crystal & symmetry & system & experiment & method & remark & result \\
\hline
CoPt3Si4 & Pm & - & - & DFT (r2SCAN) & - & electronic density of states near the Fermi level (within about 0.2 eV) 0.261 states/eV per atom \\
AlTaC2 & P63mc & - & - & optB88-vdW & doubtful & hole eff. mass (directional harmonic avg.) 1.255 m_e \\
PbZrBa$_{2}$O$_{6}$ & Fm-3m, no. 225 & - & - & DFT-PBE & without LO-TO splitting & highest-frequency Γ mode without LO–TO splitting 707 cm^-1 \\
CuAu-I ordered GaInAs$_{2}$ & - & - & Ga0.5In0.5As (alloy, F-43m): band gap = 0.75 eV & hybrid DFT (HSE06) & - & calculated direct band gap 0.725 eV \\
TlMnZrF7 & Cmcm & - & - & PBE+U & - & formation enthalpy -3.40 eV per atom \\
Ti$_{2}$WNbO$_{8}$ & Pm, no. 6 & -1% equibiaxial strain in (001) & - & DFT (LDA) & - & calculated bandgap energy 0.00 eV \\
Al$_{3}$Ba$_{3}$SiGe$_{2}$ & R32, no. 155 & - & - & PET-MAD-S 1.6 (machine-learned potential) & - & volume 28.1 Å³ per atom \\
SnO2 & C2221 & - & SnO2 (P42/mnm): volume = 11.91 Å³/atom (diffraction) & DFT (r2SCAN) & - & volume 22.8 Å³ per atom \\
anatase TiO$_{2}$ & I4$_{1}$/amd, no. 141 & -1.2% [001] uniaxial strain & unstrained TiO2 (anatase, I41/amd): highest zone-centre phonon = 639 cm⁻¹ (powder, Raman) & DFT-PBEsol & without LO-TO splitting & highest-frequency Γ mode without LO–TO splitting 614 cm^-1 \\
Ta$_{2}$FeMnO$_{8}$ & Cm, no. 8 & - & - & PBE+U & - & largest local magnetic moment (spin contribution) 4.310 Bohr magnetons \\
ZnMgO$_{2}$ & P3m1, no. 156 & - & - & DFT-PBE & - & electron band mass 0.26 m_e \\
HfZrSi2 & Pmm2 & - & - & PET-OMat-S (machine-learned potential) & - & volume 18.3 Å³ per atom \\